DFT results

With PET-OMat-S (machine-learned potential), we obtain for CaLa2VO6 [R-3] a volume per atom of 13.8 Å³/atom. Calculations on IrAuIn2 [Fm-3m] with DFT (PBEsol) yield a volume per atom of 17.8 Å³/atom. With PET-OMat-S (machine-learned potential), we obtain for Sn4SSeTe2 [R-3m] a volume per atom of 29.4 Å³/atom. With r2SCAN+D3(BJ), we obtain for GaAsSiS [P3m1] a volume per atom of 22.3 Å³/atom. With hybrid DFT (HSE06), we obtain for Ag3InAl2Se6 [I-4] a volume per atom of 25.9 Å³/atom. With DFT (PBEsol), we obtain for CaLaZn [I4mm] a volume per atom of 28.9 Å³/atom. With HSE12s, we obtain for Ca2CdBi2 [Cmc21] a volume per atom of 31.8 Å³/atom. Calculations on MoZnAl2 [I-4m2] with DFT (r2SCAN) yield a volume per atom of 14.5 Å³/atom. Calculations on SnBrI3 [P21] (at 3 GPa) with DFT-LDA yield a volume per atom of 33.7 Å³/atom. With DFT (r2SCAN), we obtain for In2AlGaS4 [I-42m] a volume per atom of 22.9 Å³/atom. Calculations on InGa3N4 [Amm2] (+1% biaxial strain in the (001) plane) with GFN1-xTB (tight binding) yield a volume per atom of 14.0 Å³/atom. With PBEsol+U, we obtain for PbHgZn2S4 [R3m] a volume per atom of 23.3 Å³/atom. With rVV10, we obtain for ScBrI2 [Cm] a volume per atom of 41.2 Å³/atom. Calculations on ScMnFe3Co [R3m] with DFT (PBEsol) yield a volume per atom of 12.6 Å³/atom. Experimentally, SnO2 (P42/mnm) has a volume of 11.91 Å³/atom (diffraction). With MS-PBEl, we obtain for anatase-type SnO2 a volume per atom of 14.0 Å³/atom. Calculations on ZnZrF6 [R-3] with PBEsol+U yield a volume per atom of 16.2 Å³/atom.